| formula | symmetry | system | theory | remark | result | observed |
|---|---|---|---|---|---|---|
| NaKSeO₄ | #82 | - | HSE06 hybrid DFT | - | density 2.340 g/cm³; mean distance to the nearest neighbour 1.890 Å; lattice constant a 5.917 Å; lattice constant c 8.311 Å; mean distance from the K site to its 4 nearest neighbours 2.719 Å | - |
| B2 rhodium aluminide | - | (110) biaxial strain, ε = -1% | r2SCAN-L | - | volume 13.2 Å³/atom | - |
| InSnSb (indium tin antimonide) | #156 | [0001] axis strained by +1.5%, remaining dimensions unchanged | HSE06 hybrid DFT | - | density of states within about 0.2 eV of the Fermi level 0.311 states/eV per atom; mean Fermi velocity 10.30 10⁵ m/s | - |
| RbKNaAs | F-43m | - | PBE0 | - | calculated smallest direct gap 1.788 eV | - |
| ZrTaCoSi₂ (zirconium tantalum cobalt silicide) | #22 | - | MGGAC | - | density of states within about 0.4 eV of the Fermi level 0.517 states/eV per atom; spin polarisation near the Fermi level 4.15 %; largest spin moment on one atom 1.635 μB | - |
| Au₃Ge (gold germanide) | #221 | - | DFT (PBEsol) | doubtful | mean Fermi velocity 8.838 10⁵ m/s | - |
| Mo2RhPt | Pmmm | - | r2SCAN meta-GGA | - | lattice constant a 2.713 Å; lattice constant b 4.019 Å; lattice constant c 5.436 Å; density 13.73 g/cm³; mean distance to the nearest neighbour 2.664 Å | - |
| LaMn₂Si₂ (lanthanum manganese silicide) | #139 | - | LAK | - | density of states within about 0.2 eV of the Fermi level 0.486 states/eV per atom; spin polarisation near the Fermi level -52.25 %; largest spin moment on one atom 3.959 μB | ordered moment 2.74 μB (for Mn, 4.2 K, neutron powder diffraction) |